Computed values

* trigonal TaSi<sub>4</sub>C<sub>3</sub>Ge<sub>2</sub> [P3m1], at 2 GPa: GFN1-xTB (tight binding) near-Fermi-level density of states (DOS, window half-width ≈ 0.2 eV) 0.407 states/eV per atom
* rhombohedral CoMo [R-3m], -1.5% biaxial strain in the (0001) plane: PBE cell volume per atom 13 Å³ per atom
* hexagonal close-packed Ni, -2.4% biaxial strain in the (11-20) plane, other dimensions held: PBE magnetization M 0.6 Bohr magnetons per atom [observed: unstrained Ni (fcc, Fm-3m): saturation moment per atom 0.6 μB]
* HfCl4 [P2/c], +2% uniaxial strain along [100]: HSE06@PBE calculated VBM–CBM gap 5.4 eV
* hexagonal Nb<sub>3</sub>TaN<sub>4</sub> [P-6m2], -0.75% biaxial strain in the (0001) plane: PBE a-axis length 2.935 Å, c lattice constant 11.58 Å, ρ 9.912 g cm⁻³, mean distance to the closest neighbouring atom 2.226 Å, minimum distance from Ta to its nearest neighbors 2.225 Å, first-shell Ta bond distance (max.) 2.225 Å
* tetragonal SnBaO<sub>2</sub> [P4mm]: PBEsol direction-averaged hole mass m<sub>h</sub> (harmonic mean) 0.957 m_e
* hexagonal Ag<sub>3</sub>Au [P-6m2]: MACE-MPA-0 (machine-learned potential) cell volume per atom 18 Å³ per atom
* HgMgSeTe [R3m]: PBE ρ 5.535 g cm⁻³, mean distance to the closest neighbouring atom 2.680 Å, a-axis length 4.528 Å, c lattice constant 21.86 Å, average nearest-neighbor distance at the 4-coordinate Mg site 2.739 Å
* trigonal AlGa<sub>5</sub>N<sub>6</sub> [P31m], +4.5% biaxial strain in the (0001) plane, other dimensions held: WC calculated E<sub>g</sub>^dir 1.577 eV
* WMoSi4 [Cmmm], +3% biaxial strain in the (100) plane: LDA a-axis length 4.451 Å, b lattice parameter 8.007 Å, c lattice constant 4.632 Å, ρ 7.888 g cm⁻³, mean distance to the closest neighbouring atom 2.584 Å, minimum distance from W to its nearest neighbors 2.584 Å
* K₄ZnAs₂ [No. 166]: PBEsol a-axis length 5.688 Å, c lattice constant 26.71 Å, ρ 2.474 g cm⁻³, mean distance to the closest neighbouring atom 2.896 Å [observed: a = 5.753, c = 26.866 Å (293 K, diffraction structure refinement)]
* cubic AlCo [Pm-3m], on the lattice of RuAl: PBEsol near-Fermi-level density of states (DOS, window half-width ≈ 0.2 eV) 0.562 states/eV per atom, mean magnitude of the group velocity on the Fermi surface 2.461 10⁵ m/s, G<sub>H</sub> 69.28 GPa, E<sub>Hill</sub> 166.0 GPa, elastic stiffness constant C<sub>11</sub> 154.2 GPa, elastic stiffness constant C<sub>12</sub> 60.41 GPa [observed: unstrained AlCo (B2, Pm-3m): Young's modulus 294 GPa]